crystal, symmetry, case, theory, result, measured
Ba3Mg2ZnB3O9F3, "R3, no. 146", -, PBE, length of lattice vector a 8.958 Å; unit-cell edge length c 12.70 Å; volumetric mass density 4.288 g cm⁻³; ⟨d_NN⟩ 1.764 Å, -
Cs2MnS2, "Ibam, no. 72", "ε_[001] = -1.5%, uniaxial", PBEsol, length of lattice vector a 7.276 Å; b lattice parameter 13.75 Å; unit-cell edge length c 6.295 Å; volumetric mass density 4.061 g cm⁻³; ⟨d_NN⟩ 2.820 Å; shortest Cs nearest-neighbour distance 3.441 Å, "Cs2MnS2 (Ibam): a = 7.589, b = 13.781, c = 6.414 Å (diffraction, on the paper's own axes)"
Zr3O, "R-3c, no. 167", -, PBE, length of lattice vector a 5.659 Å; unit-cell edge length c 15.63 Å; volumetric mass density 6.659 g cm⁻³; ⟨d_NN⟩ 2.275 Å; shortest Zr nearest-neighbour distance 2.275 Å; maximum first-shell bond length around zirconium 2.275 Å, "a = 5.63, c = 15.592 Å (diffraction)"
Cr2Mn5SbO12, C2/m, -, PBE+U, length of lattice vector a 10.67 Å; b lattice parameter 7.452 Å; unit-cell edge length c 7.380 Å; lattice angle β of the conventional cell 133.2 degrees, -
ordered Sn0.25Si0.75O2, "P2/m, no. 10", (001)-plane biaxial strain: +0.8%, PBEsol, length of lattice vector a 4.344 Å; b lattice parameter 2.839 Å; unit-cell edge length c 8.705 Å; volumetric mass density 5.119 g cm⁻³; ⟨d_NN⟩ 1.813 Å; shortest Si nearest-neighbour distance 1.783 Å, -
paraelectric LiNbO3, -, (0001)-plane biaxial strain: +3%, LDA, length of lattice vector a 5.284 Å; unit-cell edge length c 13.26 Å; volumetric mass density 4.593 g cm⁻³; ⟨d_NN⟩ 1.990 Å; shortest O nearest-neighbour distance 1.979 Å; maximum first-shell bond length around oxygen 2.034 Å, "unstrained LiNbO3 (R-3c): a = 5.138, c = 13.499 Å (diffraction); unstrained LiNbO3 (R3c): density 4.64 g/cm³ (298 K)"
CuSnO2, P4mm, +1.5% biaxial strain in the (001) plane, rev-vdW-DF2, length of lattice vector a 3.907 Å; unit-cell edge length c 4.069 Å; volumetric mass density 5.726 g cm⁻³; ⟨d_NN⟩ 2.051 Å; shortest Cu nearest-neighbour distance 1.978 Å; maximum first-shell bond length around copper 1.978 Å, -
Cd2InVO6, "C2/m, no. 12", "ε_[001] = +2%, uniaxial", PBEsol, length of lattice vector a 9.388 Å; b lattice parameter 5.522 Å; unit-cell edge length c 5.514 Å; volumetric mass density 6.909 g cm⁻³; ⟨d_NN⟩ 1.973 Å; shortest In nearest-neighbour distance 2.154 Å, -
Cs2CuNbSe4, "Fddd, no. 70", -, PBEsol, length of lattice vector a 5.720 Å; b lattice parameter 14.46 Å; unit-cell edge length c 25.17 Å; volumetric mass density 4.712 g cm⁻³; ⟨d_NN⟩ 2.720 Å; shortest Se nearest-neighbour distance 2.409 Å, "a = 5.804, b = 14.486, c = 25.418 Å (293 K, diffraction, on the paper's own axes)"
PdNi3Si4, "Pm, no. 6", (001)-plane biaxial strain: -3%, PBEsol, length of lattice vector a 5.091 Å; b lattice parameter 3.250 Å; unit-cell edge length c 5.878 Å; volumetric mass density 6.742 g cm⁻³; ⟨d_NN⟩ 2.282 Å; shortest Ni nearest-neighbour distance 2.214 Å, -
La2SnN2S2, "P-6m2, no. 187", at a pressure of 1 GPa, r2SCAN, length of lattice vector a 3.692 Å; unit-cell edge length c 12.04 Å; volumetric mass density 5.708 g cm⁻³; ⟨d_NN⟩ 2.499 Å; shortest Sn nearest-neighbour distance 2.132 Å; maximum first-shell bond length around tin 2.132 Å, -
SnZnSeTe, "Pm, no. 6", -, r2SCAN, length of lattice vector a 4.522 Å; b lattice parameter 4.230 Å; unit-cell edge length c 6.493 Å; volumetric mass density 5.322 g cm⁻³; ⟨d_NN⟩ 2.540 Å; lattice angle β of the conventional cell 101.1 degrees, -
Co3Ni, "P2/m, no. 10", "ε_[001] = +0.5%, uniaxial", PBEsol, length of lattice vector a 4.256 Å; b lattice parameter 2.447 Å; unit-cell edge length c 7.969 Å; volumetric mass density 9.426 g cm⁻³; ⟨d_NN⟩ 2.429 Å; shortest Ni nearest-neighbour distance 2.436 Å, -
InCuOTe, "Pmm2, no. 25", at a pressure of 2 GPa, PBEsol, length of lattice vector a 3.811 Å; b lattice parameter 3.979 Å; unit-cell edge length c 5.232 Å; volumetric mass density 6.739 g cm⁻³; ⟨d_NN⟩ 2.216 Å; shortest Te nearest-neighbour distance 2.515 Å, -
ordered NiPtGe0.5Si1.5, "Pm, no. 6", "ε_[010] = -1.6%, uniaxial", PBE, length of lattice vector a 5.476 Å; b lattice parameter 3.484 Å; unit-cell edge length c 5.964 Å; volumetric mass density 9.696 g cm⁻³; ⟨d_NN⟩ 2.378 Å; shortest Si nearest-neighbour distance 2.355 Å, -
CsLaMoO5, "P4/nmm, no. 129", -, PBEsol, length of lattice vector a 5.853 Å; unit-cell edge length c 8.680 Å; volumetric mass density 5.001 g cm⁻³; ⟨d_NN⟩ 2.068 Å; shortest Mo nearest-neighbour distance 1.766 Å; maximum first-shell bond length around molybdenum 1.879 Å, -